DFT results

formula; space group; system; functional; result; lab value
Nb₂Se₅; I4/mmm, tetragonal; -; MACE-MPA-0 (machine-learned potential); "arithmetic mean of the Voigt and Reuss shear moduli 8.25 GPa; E_VRH 22.84 GPa; elastic stiffness coefficient c11 53.56 GPa; elastic stiffness coefficient c12 49.22 GPa; elastic stiffness coefficient c13 22.40 GPa; elastic stiffness coefficient c33 32.15 GPa"; -
Ta₂VN₃; P6̄, hexagonal; -; PET-OMat-S (machine-learned potential); "arithmetic mean of the Voigt and Reuss shear moduli 149.4 GPa; E_VRH 380.9 GPa; elastic stiffness coefficient c11 464.3 GPa; elastic stiffness coefficient c12 211.5 GPa; elastic stiffness coefficient c13 150.5 GPa; elastic stiffness coefficient c33 583.5 GPa"; -
BaSrPb₂O₆; Fm3̄m, cubic; in the BaSrTi₂O₆ lattice; DFT-PBEsol; "arithmetic mean of the Voigt and Reuss shear moduli 113.7 GPa; E_VRH 306.1 GPa; elastic stiffness coefficient c11 608.0 GPa; elastic stiffness coefficient c12 194.2 GPa; elastic stiffness coefficient c44 74.35 GPa; Poisson's ratio (Voigt–Reuss–Hill average) 0.346"; -
LiGaTe₂; R3m, rhombohedral; -; MACE-MPA-0 (machine-learned potential); "arithmetic mean of the Voigt and Reuss shear moduli 10.24 GPa; E_VRH 27.25 GPa; elastic stiffness coefficient c11 41.81 GPa; elastic stiffness coefficient c12 22.39 GPa; elastic stiffness coefficient c13 15.61 GPa; elastic stiffness coefficient c33 49.33 GPa"; -
TaNb₃Sb₄; Cm, monoclinic; -; MACE-MPA-0+D3(BJ) (machine-learned potential); "arithmetic mean of the Voigt and Reuss shear moduli 73.57 GPa; E_VRH 192.6 GPa; ω_max(Γ) of the simulation cell 252.5 cm⁻¹; configurational energy (Pmm2 ordering taken as zero) 3.777 meV/atom"; -
TaNbBi₂; C2, monoclinic; -; PET-OMat-S+D3(BJ) (machine-learned potential); "arithmetic mean of the Voigt and Reuss shear moduli 41.08 GPa; E_VRH 111.2 GPa; Poisson's ratio (Voigt–Reuss–Hill average) 0.354; v_L (polycrystal) 3.771 km s⁻¹; shear sound speed (polycrystalline) 1.793 km s⁻¹; Debye temperature Θ_D from the average sound velocity 212.8 K"; -
Pb₂HfSnO₆; R3m, rhombohedral; -; SevenNet-l3i5 (machine-learned potential); "arithmetic mean of the Voigt and Reuss shear moduli 63.89 GPa; E_VRH 162.6 GPa; elastic stiffness coefficient c11 222.0 GPa; elastic stiffness coefficient c12 83.90 GPa; elastic stiffness coefficient c13 69.10 GPa; elastic stiffness coefficient c33 188.0 GPa"; -
SnGe7Si4; P3m1; -; GFN1-xTB (tight binding); "arithmetic mean of the Voigt and Reuss shear moduli 26.49 GPa; E_VRH 70.52 GPa; elastic stiffness coefficient c11 103.2 GPa; elastic stiffness coefficient c12 56.96 GPa; elastic stiffness coefficient c13 42.85 GPa; elastic stiffness coefficient c33 136.0 GPa"; -
TaNb₂P₃; Amm2, orthorhombic; -; SevenNet-l3i5 (machine-learned potential); "arithmetic mean of the Voigt and Reuss shear moduli 125.0 GPa; E_VRH 307.9 GPa"; -
CdZnTe2; P3m1; -; Stillinger-Weber (force field); "arithmetic mean of the Voigt and Reuss shear moduli 20.41 GPa; E_VRH 53.69 GPa; elastic stiffness coefficient c11 83.26 GPa; elastic stiffness coefficient c12 37.08 GPa; elastic stiffness coefficient c13 30.84 GPa; elastic stiffness coefficient c33 73.91 GPa"; -
Ge9Si; I-4m2; -; PET-OMAD-S (machine-learned potential); "arithmetic mean of the Voigt and Reuss shear moduli 41.05 GPa; E_VRH 102.2 GPa; elastic stiffness coefficient c11 128.0 GPa; elastic stiffness coefficient c12 25.99 GPa; elastic stiffness coefficient c13 46.99 GPa; elastic stiffness coefficient c33 105.6 GPa"; -
BiAgO₂; R3̄m, rhombohedral; -; SevenNet-l3i5 (machine-learned potential); "arithmetic mean of the Voigt and Reuss shear moduli 17.34 GPa; E_VRH 48.92 GPa; elastic stiffness coefficient c11 117.5 GPa; elastic stiffness coefficient c12 63.12 GPa; elastic stiffness coefficient c13 77.25 GPa; elastic stiffness coefficient c33 168.3 GPa"; -
TaNb₄N₅; P6̄m2, hexagonal; -; PET-OMat-S (machine-learned potential); "arithmetic mean of the Voigt and Reuss shear moduli 214.9 GPa; E_VRH 527.6 GPa; elastic stiffness coefficient c11 591.7 GPa; elastic stiffness coefficient c12 184.9 GPa; elastic stiffness coefficient c13 150.7 GPa; elastic stiffness coefficient c33 759.4 GPa"; -
CdZnSn₂O₆; R3, rhombohedral; -; DFT-PBE; "arithmetic mean of the Voigt and Reuss shear moduli 35.64 GPa; E_VRH 97.68 GPa; elastic stiffness coefficient c11 246.9 GPa; elastic stiffness coefficient c12 121.9 GPa; elastic stiffness coefficient c13 71.02 GPa"; -
NbTaAl₆; C2/m, monoclinic; -; PET-OMAD-S (machine-learned potential); "arithmetic mean of the Voigt and Reuss shear moduli 85.73 GPa; E_VRH 207.5 GPa"; -
Lu₂InN₃; Immm, orthorhombic; -; SevenNet-0+D3(BJ) (machine-learned potential); "arithmetic mean of the Voigt and Reuss shear moduli 84.41 GPa; E_VRH 214.8 GPa; Poisson's ratio (Voigt–Reuss–Hill average) 0.273; v_L (polycrystal) 5.010 km s⁻¹; shear sound speed (polycrystalline) 2.801 km s⁻¹; Debye temperature Θ_D from the average sound velocity 394.4 K"; -
TiZn2; Fd-3m; -; MACE-MPA-0 (machine-learned potential); "arithmetic mean of the Voigt and Reuss shear moduli 62.15 GPa; E_VRH 159.2 GPa; elastic stiffness coefficient c11 204.9 GPa; elastic stiffness coefficient c12 78.83 GPa; elastic stiffness coefficient c44 61.57 GPa; Poisson's ratio (Voigt–Reuss–Hill average) 0.281"; -
Al₂PAs; R3m, rhombohedral; -; DFT-PBEsol; "arithmetic mean of the Voigt and Reuss shear moduli 42.53 GPa; E_VRH 108.2 GPa; elastic stiffness coefficient c11 144.3 GPa; elastic stiffness coefficient c12 51.23 GPa; elastic stiffness coefficient c13 42.17 GPa"; -
lonsdaleite Si; -; -; DFT-PBEsol; "arithmetic mean of the Voigt and Reuss shear moduli 60.51 GPa; E_VRH 149.4 GPa; total energy with respect to the diamond structure 9.49 meV/atom; Poisson's ratio (Voigt–Reuss–Hill average) 0.235; empirically estimated Vickers hardness 9.137 GPa"; "Si (Fd-3m): shear modulus 64.5 GPa, Young's modulus 161 GPa (polycrystal), Poisson's ratio 0.279; Si (cubic, Fd-3m): Knoop hardness 1150 kgf/mm² (298 K)"
cubic BAs; -; -; PBE+D3; "arithmetic mean of the Voigt and Reuss shear moduli 127.3 GPa; E_VRH 290.5 GPa; elastic stiffness coefficient c11 270.4 GPa; elastic stiffness coefficient c12 67.00 GPa; elastic stiffness coefficient c44 148.0 GPa"; shear modulus 128 GPa (zincblende, single crystal, averaged), Young's modulus 388 GPa (cubic, single crystal), C11 285 GPa (zinc blende, single crystal, surface acoustic waves and picosecond ultrasonics), C12 79.5 GPa (zinc blende, single crystal, from C11 and literature bulk modulus), C44 173 GPa (single crystal, 295 K, picosecond interferometry)
CeNi₄Sn; Cmmm, orthorhombic; -; MACE-MPA-0 (machine-learned potential); "arithmetic mean of the Voigt and Reuss shear moduli 51.81 GPa; E_VRH 136.9 GPa; Poisson's ratio (Voigt–Reuss–Hill average) 0.321; v_L (polycrystal) 4.731 km s⁻¹; shear sound speed (polycrystalline) 2.429 km s⁻¹; Debye temperature Θ_D from the average sound velocity 324.4 K"; -
YSc₂In₂N₅; Cmcm, orthorhombic; -; PET-OMAD-S (machine-learned potential); "arithmetic mean of the Voigt and Reuss shear moduli 110.6 GPa; E_VRH 274.8 GPa; ω_max(Γ) of the simulation cell 582.4 cm⁻¹; configurational energy (I4mm ordering taken as zero) -0.536 meV/atom; Poisson's ratio (Voigt–Reuss–Hill average) 0.242; v_L (polycrystal) 7.123 km s⁻¹"; -
InNa₇O₄; Cmmm, orthorhombic; -; MACE-MPA-0 (machine-learned potential); "arithmetic mean of the Voigt and Reuss shear moduli 22.76 GPa; E_VRH 56.92 GPa; Poisson's ratio (Voigt–Reuss–Hill average) 0.251; v_L (polycrystal) 5.142 km s⁻¹; shear sound speed (polycrystalline) 2.967 km s⁻¹; Debye temperature Θ_D from the average sound velocity 373.0 K"; -
CdZnS₂; P3m1, trigonal; -; Stillinger-Weber (force field); "arithmetic mean of the Voigt and Reuss shear moduli 38.30 GPa; E_VRH 98.95 GPa; elastic stiffness coefficient c11 138.4 GPa; elastic stiffness coefficient c12 52.38 GPa; elastic stiffness coefficient c13 48.91 GPa; elastic stiffness coefficient c33 135.2 GPa"; -